| crystal | space group | case | theory | remark | magnetic moment [μ_B/atom] | lab value |
|---|---|---|---|---|---|---|
| VSnSe4 | P-3m1 | - | r2SCAN+rVV10 | - | 0.18 | - |
| Mo2CrB2 | P4/mbm, No. 127 | - | PBE | - | 0.00 | - |
| HfVO4 | Cmmm | - | PW91 | - | 0.17 | - |
| Sb2RuAlO6 | C2/m, No. 12 | pressurized to 6 GPa | LDA | - | 0.00 | - |
| CdI2-type FeBr2 | - | uniaxial strain ∥ [11-20]: -1% | rev-vdW-DF2 | - | 1.33 | unstrained FeBr2 (P-3m1): saturation moment per atom = 1.416 μB (in a saturating field, 4.2 K, magnetization above the metamagnetic transition at 3.15 T) |
| RhNi2Cu | Cmmm, No. 65 | - | rSCAN | doubtful | 0.37 | - |
| NiAs2V2O8 | P21/c | - | PBE+U | - | 0.00 | - |
| Co2RuCu | P-6m2, No. 187 | - | LDA | - | 0.59 | - |
| half-Heusler GdNiSb | - | - | LAK | - | 2.33 | - |
| CoNiAl2 | P4/mmm, No. 123 | +3% shear deformation between [100] and [001] | PW91 | - | 0.14 | - |
| CoPtAl2 | P4/mmm | +2% biaxial strain in the (001) plane | r2SCAN | - | 0.21 | - |
| TiCoGe | P-62m, No. 189 | - | LDA | - | 0.00 | - |